First-principles data

Calculations on cuprite cuprous oxide (+2.4% biaxial strain in the (110) plane) with GW (G₀W₀@PBE) yield a calculated minimum direct band gap of 1.070 eV. Experimentally, unstrained Cu2O (Pn-3m) has a band gap of 2.17 eV (0 K).

With optB88-vdW, we obtain for Al2 As3 In1 in P3m1 a cell volume per atom of 25.8 A^3/atom.

Calculations on Co1 Mn1 Ni3 Pt3 in P-4m2 with r2SCAN meta-GGA yield a density of states within about 0.2 eV of the Fermi energy of 0.610 states/eV per atom, a spin polarization near the Fermi level of -53.53 % and a maximum atom-resolved spin moment of 3.960 μ_B.

Calculations on WC-type niobium nitride (+3% uniaxial strain along [1-100]) with GGA-PBE yield a cell volume per atom of 11.3 A^3/atom. In experiments on unstrained NbN (P-6m2), the volume is 10.44 Å³/atom (diffraction).

With rev-vdW-DF2, we obtain for palladium thiophosphate (Pd3P2S8) in P-3m1 (-1% biaxial strain in the (0001) plane) a CBM effective mass of 1.01 m₀.

Calculations on zinc selenide (ZnSe) with DFT-LDA yield an extraordinary minus ordinary refractive index of 0.000.

Calculations on InGaAl2Sb4 in Cm with PET-MAD-S 1.6 (machine-learned potential) yield a formation enthalpy of -0.24 eV per atom.

With CHGNet 0.3.0 (machine-learned potential), we obtain for AlN in Fm-3m (-1.5% biaxial strain in the (110) plane) (remark: without LO-TO splitting) a highest Γ-point phonon frequency of 408 1/cm. Measurements on AlN (F-43m) find a highest zone-centre phonon of 646 cm⁻¹ (film, infrared spectroscopic ellipsometry).

Calculations on NbTiCN in P3m1 with GGA-PBE yield a density of states within about 0.2 eV of the Fermi energy of 0.446 states/eV per atom and an average Fermi velocity of 3.277 10⁵ m/s.

Calculations on Ag1 Mg1 Sb1 in P4/nmm (on the lattice of KMgSb) with GGA-PBE yield an average nearest-neighbor distance ⟨d_NN⟩ of 2.895 Å and an average distance from the Ag site to its 9 nearest neighbors of 3.153 Å.

Calculations on TiCoTe4 in P2/m with rVV10 yield an average distance from the Co site to its 6 nearest neighbors of 2.638 Å.

Calculations on CdHgS2 in P-4m2 with GGA-PBE yield a calculated minimum direct band gap of 0.185 eV.